compound, space group, system, functional, remark, result, measured
HfZrS4, P-3m1, -, HSE06, -, calculated minimum direct band gap 2.418 eV, -
InGaO3, Cm, uniaxial strain ε = -2.4% along [010], PBE, -, average strain perpendicular to the loading direction 0.606 %, -
Cd2HgS3, P3m1, "(0001) plane strained biaxially by +2%, remaining dimensions unchanged", Stillinger-Weber (force field), without LO-TO splitting, top zone-centre optical mode 363 cm^-1, -
HFeO2, P-1, -, PBEsol, -, net magnetization 0.00 μB/atom, -
Ga3AlAs4, Pmm2, (100)-plane biaxial strain: -1%, GFN1-xTB (tight binding), without LO-TO splitting, top zone-centre optical mode 335 cm^-1, -
Hf3ZrN2, Cc, -, LDA, doubtful: it includes the strain energy of another functional's geometry, energy relative to the Amm2 ordering 0.144 meV atom⁻¹, -
HfZrNb3CN4, Imm2, -, PBE, -, density of electronic states g(E) within roughly 0.2 eV on either side of the Fermi level 0.416 states/eV per atom, -
zinc selenide (ZnSe), P63mc, using the ZnS cell parameters, PBEsol, -, polycrystalline shear modulus in the Voigt-Reuss-Hill approximation 18.18 GPa; modulus of elasticity (Hill average) 51.96 GPa; elastic stiffness c11 144.5 GPa; elastic stiffness c12 121.2 GPa; elastic stiffness c13 97.42 GPa, "unstrained ZnSe (F-43m): shear modulus 29.1 GPa, Young's modulus 67 GPa (polycrystal, standard CVD)"
RuCoNi2Si8, P2/m, "(001) plane strained biaxially by +2.4%, remaining dimensions unchanged", PBE, -, density of electronic states g(E) within roughly 0.4 eV on either side of the Fermi level 0.317 states/eV per atom; average in-plane stress (tensile positive) 7.392 GPa, -
antifluorite magnesium germanide, Fm-3m, -, HSE06, -, calculated minimum direct band gap 1.832 eV, "smallest direct gap 1.64 eV (antifluorite, E0 transition at k = 0, tentative assignment, electroreflectance)"
Ge2SSe, Pm, -, r2SCAN+rVV10, -, a 4.489 Å; unit cell dimension b 7.418 Å; lattice parameter c 10.81 Å; mass density 4.729 g/cm^3; avg. NN distance r_NN 2.465 Å; lattice parameter β (conventional cell) 90.18 °, -
tantalum pentoxide (Ta2O5), Cmmm, -, MACE-MPA-0 (machine-learned potential), -, volume per atom 14.2 Å3/atom, Ta2O5 (Pmmm): volume 12.73 Å³/atom (diffraction)
WMo, Cmme, at 3 gigapascals, PBEsol, -, minimum optical phonon frequency ω_min at the Γ point (imaginary modes negative) 106.0 cm^-1, -
In2PO5, P-1, -1.5% biaxial strain in the (001) plane, PBEsol, -, calculated minimum direct band gap 2.681 eV, -
SrCdSnH2, P3m1, -, r2SCAN, -, volume per atom 19.4 Å3/atom, -
In3GaTeSe3, P3m1, (0001)-plane biaxial strain: +1.2%, PBE+D3(BJ), -, a 4.077 Å; lattice parameter c 33.15 Å; mass density 5.418 g/cm^3; avg. NN distance r_NN 2.662 Å; minimum first-shell coordination distance d_min of Te 2.799 Å; longest Te bond length in the first coordination shell 2.801 Å, -
WRuIrCo, Pmmm, -, PBEsol, -, a 3.711 Å; unit cell dimension b 3.735 Å; lattice parameter c 3.816 Å; mass density 16.83 g/cm^3; avg. NN distance r_NN 2.633 Å; minimum first-shell coordination distance d_min of Ir 2.633 Å, -
SrTaTe3, P63/mmc, -, PBEsol, -, volume per atom 30.1 Å3/atom, -
Mg3ZnO4, C2/c, -, PBE, -, formation energy -2.37 eV atom⁻¹, -
Sr2SnTiO6, Pmm2, -, r2SCAN, -, formation energy -2.95 eV atom⁻¹, -
HZO (HfZrO4), P-4m2, -, PBEsol, -, volume per atom 11.0 Å3/atom, -
CdZnP4, F222, -, PBEsol, doubtful: it includes the strain energy of another functional's geometry, formation energy -0.13 eV atom⁻¹, -
In3Al3N5P, P3m1, (0001)-plane biaxial strain: +1.6%, PET-OMAD-S (machine-learned potential), -, volume per atom 14.3 Å3/atom, -
VCrN2, P63/mmc, -, PBE, doubtful; without LO-TO splitting, top zone-centre optical mode 664 cm^-1, -